Computed values

zinc-blende InAs [No. 216] was studied in LAK, where its volume per atom equals 30.1 Å3/atom. Experiment gives InAs (F-43m) a volume of 27.79 Å³/atom (diffraction).

Within GGA-PBEsol, the (100) facet of α-cristobalite GeO2 (7.5 Å thick layer) is found to have an ionization potential of 7.55 eV.

Cl substituting for O (site 2 of 5) in ZnPb2SnO5 [P3m1] (1 in 20) was studied in rev-vdW-DF2, where its a-axis lattice constant equals 3.401 Å, its unit cell dimension c equals 15.29 Å, its avg. dopant–NN distance (3 neighbors) equals 2.809 Å and its volumetric strain based on volume per atom equals 6.214 %.

Within GGA-PBEsol, CdAs [No. 61] is found to have an a-axis lattice constant of 5.949 Å, a lattice parameter b of 7.797 Å, a unit cell dimension c of 8.004 Å, a volumetric mass density of 6.703 g cm⁻³, an average nearest-neighbour interatomic distance of 2.541 Å and a minimum distance between any two atoms of 2.457 Å. Experimentally, it has a = 5.993, b = 7.819, c = 8.011 Å (powder, X-ray diffraction, on the paper's own axes) and a density of 6.63 g/cm³ (orthorhombic).

The (110) facet of γ''-FeN (8.9 Å thick layer) was studied in GGA-PBEsol (remark: doubtful), where its surface formation energy equals 1.67 J/m2.

Within LDA, the (110) facet of zinc-blende InSb [No. 216] (6.9 Å thick layer) is found to have an electron affinity of 4.74 eV. When the (110) surface of InSb (F-43m) is measured, the electron affinity is 4.59 eV (single crystal, (110) face, photoelectric threshold minus gap).

A neutral Al-on-Zr antisite (8-fold site) in Zr4Al3 [Cmmm] (28-atom cell) was studied in GGA-PBE, where its density of states within about 0.4 eV of the Fermi energy equals 0.614 states/eV per atom.

Within HSE06+D3(BJ), Ge3Si3N8 [C2] is found to have a calculated max. energy gap near EF of 4.588 eV and a calculated electronic gap between occupied and empty levels of 4.588 eV.

Within r²SCAN+D3(BJ), HfSnS3Se [No. 156] is found to have a calculated max. energy gap near EF of 0.861 eV and a calculated electronic gap between occupied and empty levels of 0.861 eV.

Ba2Sn [No. 62] was studied in r²SCAN, where its calculated Eg^dir equals 0.186 eV.

The (10-10) surface of wurtzite BeO [P63mc] (9.3 Å film) was studied in GGA-PBEsol, where its ionization potential equals 7.09 eV.

The (11-20) facet of CsCrS2 [No. 166] (5.5 Å thick layer) was studied in r²SCAN, where its average nearest-neighbour interatomic distance equals 2.590 Å, its slab thickness between the outermost nuclei equals 5.185 Å and its minimum distance between any two atoms equals 2.240 Å.